| Formula | Space group | System | Functional | Result | measured |
|---|---|---|---|---|---|
| GaIn2As2P | Cm, monoclinic | - | HISS | calculated direct gap E_g,dir 1.241 eV | - |
| PbNa2I4 | Cmmm, orthorhombic | - | PBEsol | calculated direct gap E_g,dir 2.950 eV | - |
| lithium aluminum ditelluride (LiAlTe2) | I-42d, tetragonal | - | HSEsol | calculated direct gap E_g,dir 3.028 eV | - |
| AlLaTe2 | Pm, monoclinic | -1.2% uniaxial strain along [001] | HSE06 | calculated direct gap E_g,dir 0.891 eV; ΔE vs. the undeformed cell 1.249 meV per atom; uniaxial tensile stress (negative in compression) -1.173 GPa | - |
| Pb2SnSSe2 | P-3m1, trigonal | - | HSE06 | calculated direct gap E_g,dir 0.442 eV | - |
| SrZrP2O8 | C2/m | - | r2SCAN+D3(BJ)-ATM | calculated direct gap E_g,dir 4.726 eV | - |
| ZnLiRbS2 | C2/c, monoclinic | - | PBEsol | calculated direct gap E_g,dir 2.720 eV | - |
| BaSiN2 | I-42d, tetragonal | +1.6% biaxial strain in the (110) plane | evGW0@r2SCAN | calculated direct gap E_g,dir 3.761 eV | unstrained BaSiN2 (Cmce): optical gap 4.1 eV (roughly, at an unstated temperature) |